With PBEsol, we obtain for substitutional vanadium on the Zr site in tetragonal Pb2ZrTiO6 (I4mm) (on 1 of 4 sublattice sites) (remark: doubtful) a largest on-site spin moment of 0.871 μB.

Calculations on Pb substituting for Sc in AuScO2 (R-3m) (1 in 7) with PBE yield a largest on-site spin moment of 0.070 μB.

With r2SCAN, we obtain for Rb3Mn2Cl7 (I4/mmm) a largest on-site spin moment of 4.550 μB. Experimentally, it has an ordered moment of 4.2 μB (Sr3Ti2O7 type, for Mn, along c, grown from the melt, neutron diffraction).

Calculations on tetragonal FeCr2S4 (I41/amd) with HSE06 yield a largest on-site spin moment of 3.235 μB. As measured, FeCr2S4 (Fd-3m) has an ordered moment of 4.2 μB (powder, for Fe, neutron diffraction).

Calculations on a free-standing 2D crystal of monoclinic NiPS3 (C2/m) (number of layers: 1) with LDA (remark: not the ground state) yield a largest on-site spin moment of 1.026 μB.

With r2SCAN+rVV10, we obtain for cubic perovskite KNiF3 a largest on-site spin moment of 1.801 μB. When it is measured, the ordered moment is 2.2 μB (cubic, for Ni, 4.2 K).

Calculations on V_W⁰ (site 3 of 3) in orthorhombic ordered W0.75Mo0.25Se2 (Pmm2) (cell size N_atoms = 24) with LDA yield a largest on-site spin moment of 0.000 μB.

Calculations on CdCl2-type NiCl2 (R-3m) (under -2% of biaxial strain in the (0001) plane) with rev-vdW-DF2 yield a largest on-site spin moment of 1.414 μB. Experimentally, unstrained NiCl2 (R-3m) has an ordered moment of 2.11 μB (for Ni).

Calculations on a free-standing 2D crystal of Cr2O2BrCl with r2SCAN yield a largest on-site spin moment of 2.448 μB and a ΔE_mix vs. isostructural 2D CrOBr and 2D CrOCl of -2.493 meV/atom.

With LAK, we obtain for Sb_i⁰ in cubic ordered AlSb0.75P0.25 (P-43m) (cell size N_atoms = 32) a largest on-site spin moment of 0.201 μB.

Calculations on the (100) surface of Sr2HfRuO6 (I4/m) (5.7 Å film) with PBE (remark: doubtful: differences from other cells or methods may come from unequal k-meshes, smearings or other settings) yield a largest on-site spin moment of 0.883 μB.

With PBE, we obtain for a neutral Ga vacancy (site 1 of 4) in InGa2N3 (P3m1) (36-atom cell) a largest on-site spin moment of 0.479 μB.

Calculations on monoclinic AgFeMo2O8 (P2) with r2SCAN (remark: not the ground state) yield a largest on-site spin moment of 3.786 μB.

Calculations on orthorhombic CrSBr (Pmmn) with LDA yield a largest on-site spin moment of 3.028 μB. In experiments on CrSBr (Pmmn), the ordered moment is 3.09 μB (orthorhombic FeOCl-type, for Cr, 1.8 K, neutron powder diffraction).

With HSE06, we obtain for wolframite NiWO4 a largest on-site spin moment of 1.710 μB. As measured, NiWO4 (P2/c) has an ordered moment of 2.25 μB (for Ni, by neutron diffraction, on a single crystal).

With HSE06, we obtain for tetragonal Sr3CuFe2O6 (P4/mmm) a largest on-site spin moment of 3.321 μB.